## monoclinic HfZrS₄ (#10)
HSE06@PBE results
calculated smallest direct gap: 1.822 eV

## zinc-blende GaN (F-43m), at 2 GPa
HSE06@PBE results
calculated smallest direct gap: 3.110 eV
experimental value: GaN (zincblende, F-43m) at ambient pressure: band gap 3.3 eV (0 K, direct)

## wurtzite magnesium monoxide (#186), +3% biaxial strain in the (11-20) plane, other dimensions held
PBEsol results
calculated smallest direct gap: 3.115 eV
experimental value: unstrained MgO (magnesia, Fm-3m): band gap 7.8 eV

## TaVS5 (P21/m)
B3LYP results
calculated smallest direct gap: 2.191 eV

## monoclinic Sc₃Al₂N₅ (#12)
LDA results
calculated smallest direct gap: 1.314 eV

## tetragonal Rb₃NbO₈ (#121)
optB88-vdW results
calculated smallest direct gap: 3.014 eV

## tetragonal baria (BaO) (#129)
HSE06@PBE results
calculated smallest direct gap: 5.166 eV
experimental value: BaO (NaCl type, Fm-3m): smallest direct gap 3.98 eV (single crystal, 2 K, direct gap at X point)

## orthorhombic GeSi₂O₆ (#21)
LAK results
calculated smallest direct gap: 4.926 eV

## trigonal beryllium dichloride (BeCl₂) (#164), -0.8% uniaxial strain along [1-100]
r²SCAN+rVV10 results
calculated smallest direct gap: 6.919 eV

## rhombohedral LuGaAl₂O₆ (#146)
PBEsol results
calculated smallest direct gap: 3.795 eV

## BN, sheet, +0.75% biaxial strain in its plane
PBEsol results
calculated smallest direct gap: 4.589 eV

## monoclinic Ga₂PAs (#8), +4.5% biaxial strain in the (001) plane
GLLB-SC results
calculated smallest direct gap: 0.592 eV
experimental value: GaP0.5As0.5 (alloy, F-43m): smallest direct gap 2.04 eV (polycrystal, 1e+17 carriers per cm³, 300 K, electroreflectance)

## gamma-Si3N4 (Fd-3m)
LDA results
calculated smallest direct gap: 3.253 eV
experimental value: band gap 4.8 eV (cubic spinel, powder, soft X-ray absorption and emission spectroscopy)

## orthorhombic WMoO₆ (#74), +1.5% uniaxial strain along [010]
PBE0@PBE results
calculated smallest direct gap: 2.391 eV

## tetragonal Sn₂ZrTiO₆ (#99), at 2 GPa
HSE06 results
remark: doubtful: the step to a band edge, which was taken from another method's bands, may not hold here
calculated smallest direct gap: 3.579 eV

## β-ZnP2 (P21/c)
HSE06 results
calculated smallest direct gap: 1.514 eV
experimental value: band gap 1.6 eV (beta, monoclinic, exciton optical spectroscopy)